Simulation summary

HfScRh2Cu2Si4 (C222) / r2SCAN-L (remark: doubtful: it includes the strain energy of another functional's geometry) / ΔE_mix vs. I-4m2 ScRhCuSi2 and I-4m2 HfRhCuSi2: 3.533 meV atom⁻¹
Ti6PdSb2 (P-62m) / optB86b-vdW / volume per atom: 17.9 A^3/atom
LiZrIrGe (F-43m) / mTASK / electron band mass: 0.44 mₑ
Ag4Ta2AsPO12 (P1) / GW (G₀W₀@r2SCAN) / calculated band gap: 3.83 eV
NaSrBi (F-43m) / DFT-PBEsol / calculated band gap: 0.90 eV
FrPdH2 (Cmcm) / DFT-PBEsol / incompressibility: 21 GPa
Ca4AsSbO (I4mm) / DFT (LDA) (remark: doubtful) / ε∞ (isotropic average): 8.775 / directionally averaged long-wavelength refractive index: 2.962
VTaCSe2 (P3m1) / BEEF-vdW / volume per atom: 17.1 A^3/atom
chalcopyrite ZnSiAs2 (I-42d), at 0.5 GPa / DFT-PBEsol / volume per atom: 21.2 A^3/atom
Mg2CuSn (P4/mmm) / DFT-r2SCAN (remark: doubtful) / mean density of states in a window of roughly ±0.2 eV centred on EF: 0.311 states/eV per atom / ⟨vF⟩: 10.61 10⁵ m/s
Ag2CuRu (I-4m2) / DFT-r2SCAN / volume per atom: 15.2 A^3/atom
GaAl3N4 (P-43m), at 5 GPa / DFT-HSE06 / calculated minimum direct band gap: 4.685 eV [expt.: GaAl3N4 (alloy, P63mc): band gap = 5.2 eV (film, doped, 295 K, photoluminescence)]
SnGeSi8C2 (Cm) / DFT-HSE06 / mean density of states in a window of roughly ±0.4 eV centred on EF: 0.111 states/eV per atom / ΔE_mix vs. P3m1 GeSi4C and P3m1 SnSi4C: 8.787 meV atom⁻¹
Ga2AlP2As (Cm), +0.8% [100] uniaxial strain / GFN1-xTB (tight binding) / volume per atom: 22.5 A^3/atom
In2Al2N3P (Pmm2) / DFT-r2SCAN / wavenumber of the lowest-lying optical phonon at the Brillouin zone centre (negative if imaginary): 83.28 cm^-1
Sc2NiAl (P4/mmm) / DFT-HSE06 / incompressibility: 90 GPa